Simulation summary

Task: estimate the PET-MAD-S 1.6 (machine-learned potential) result for Hf2NbC2N (#107).
Answer: formation energy from the elements -1.28 eV per atom

Task: estimate the PBEsol result for HfPtSi (#62) (under biaxial strain of +1.5% in the (001) plane, other dimensions fixed).
Answer: strain energy per atom 9.912 meV per atom and mean biaxial stress (tension positive) 6.463 GPa

Task: estimate the PET-OMat-S (machine-learned potential) result for Mn5Si3 (#193) (-1.5% equibiaxial strain in (0001)).
Answer: average volume per atom 11.4 Å³ per atom
Measurements on unstrained Mn5Si3 (P63/mcm) find a volume of 12.44 Å³/atom (diffraction).

Q: What does r2SCAN give for Al6PAs5 (Pm) (-4.5% biaxial strain in the (001) plane)?
A: The cell length a is 6.598 Å, the unit-cell parameter b is 3.811 Å, the cell length c is 10.00 Å, the ρ_calc is 3.748 g cm⁻³, the mean NN distance is 2.370 Å and the minimum first-shell distance around Al is 2.330 Å.

Task: estimate the PBE0 result for cubic dirubidium hexafluoromanganate.
Answer: maximum local spin moment 2.879 Bohr magnetons

Task: estimate the PBEsol result for HfWTe8 (P422).
Answer: formation energy from the elements -0.26 eV per atom

Q: What does HSE06@PBE give for GaB3N3As (#25)?
A: The calculated energy gap is 1.42 eV.

Q: What does MACE-MPA-0 (machine-learned potential) give for La2ScLuO6 (#123)?
A: The formation energy from the elements is -3.43 eV per atom.